PBEsol run on cubic CmPd₃ in Pm-3m, (111)-oriented surface, 9.4 Å film (remark: not the ground state) finished: work function = 4.02 eV
r2SCAN run on rhombohedral Ca1 S1 Se1 Y1 in R3m, point defect Ca_Y×, 28-atom cell finished: mean outward shift of the defect site's first shell of neighbours = 0.021 Å, largest shift of a host atom = 0.029 Å
MACE-MPA-0 (machine-learned potential) run on monoclinic Mo1 Ta1 V8 in C2/m finished: volume = 14.1 Å³ per atom
PBEsol run on tetragonal La4 Pt4 Sr1 in I4/m, (100)-oriented surface, 4.8 Å film finished: computed band gap = 0.00 eV
MACE-MPA-0 (machine-learned potential) run on tetragonal Co1 Mn1 Ni8 Pd2 in I4mm finished: volume = 11.9 Å³ per atom
r2SCAN run on LuRe2 in P63/mmc, (10-10) surface, 9.2 Å film finished: work function = 3.40 eV
optB88-vdW run on rhombohedral N1 Sc2 Sn1 in R-3m, (11-20)-oriented surface, 4.9 Å film (remark: doubtful: it includes the strain energy of another functional's geometry) finished: surface energy = 1.58 J/m²
r2SCAN run on rhombohedral Ag1 Ga1 Pd2 Sc4 in R-3m, point defect Sc_Pd×, 32-atom cell finished: mean outward shift of the defect site's first shell of neighbours = 0.014 Å, largest shift of a host atom = 0.368 Å
LDA run on rhombohedral Al6 C3 N2 in R-3m, point defect Ga_Al (next to 3 C), 1 in 24 (remark: doubtful: it includes the strain energy of another functional's geometry) finished: substitution energy = 1.35 eV
r2SCAN+SOC run on InBiS2 in P21/m, (010) surface, 11.1 Å film finished: ionization potential = 5.37 eV
BEEF-vdW run on orthorhombic uranium borocarbide in Cmcm, point defect V_B×, 24-atom cell finished: density of states within about 0.4 eV of the Fermi level = 1.514 states/eV per atom
r2SCAN run on orthorhombic As1 Cu3 S2 Se2 in Fmm2 finished: lattice constant a = 7.582 Å, lattice constant b = 7.703 Å, lattice constant c = 10.80 Å
HSE12s run on Cu3 Se2 Tl1, slab cut parallel to the (100) plane, about 14 Å thick finished: computed band gap = 0.78 eV
SevenNet-0 (machine-learned potential) run on cubic Al1 Cu1 Nb1 Ni1 in F-43m, (110)-oriented surface, 6.3 Å film finished: surface energy = 1.39 J/m²
PBEsol run on rhombohedral Cd3 Hg1 S5 Zn1 in R3m, (11-20)-oriented surface, 8.1 Å film finished: surface energy = 0.36 J/m²
MVS run on tetragonal Ac1 I1 O2 Sr1 in I4mm, point defect S_I, 1 in 5 finished: net spin moment of the cell = 0.996 μB, largest spin moment on one atom = 0.469 μB
optB86b-vdW run on monoclinic Ge1 S2 Se2 Sn1 in P2₁/m, point defect In_Sn, 1 in 4 (remark: doubtful: it includes the strain energy of another functional's geometry) finished: substitution energy = 0.31 eV
GFN1-xTB (tight binding) run on B3AlNAsP2 in Pm finished: mean electron mass = 0.27 electron masses
MACE-MPA-0+D3(BJ) (machine-learned potential) run on W2S3Se in P3m1, P substituting for Se, 1 in 4 finished: substitution energy = 0.79 eV
HSE06 run on G-phase Ti₆Ni₇Al₁₆, point defect Fe_Ni (site 1 of 2), 1 in 7 finished: substitution energy = 1.93 eV
HSE06 run on cubic Rh1 V7 in Im-3m, point defect Au_Rh, 1 in 4 (remark: doubtful: it includes the strain energy of another functional's geometry) finished: substitution energy = 1.58 eV
r2SCAN run on Au3Ag5In4 in P3m1, neutral Ag vacancy (next to 9 Ag and 3 In), 48-atom cell finished: density of states within about 0.4 eV of the Fermi level = 0.286 states/eV per atom
r2SCAN+D3(BJ) run on tetragonal Se1 Ta2 in P4/nmm, point defect Au_Ta (14-fold site), 1 in 16 finished: density of states within about 0.4 eV of the Fermi level = 0.567 states/eV per atom
DSH run on orthorhombic magnesium molybdate in Cmcm finished: computed widest gap near the Fermi level = 7.535 eV, computed gap between filled and empty levels = 7.535 eV [measured: MgMoO4 (C2/m): band gap 4.97 eV (single crystal, optical absorption edge)]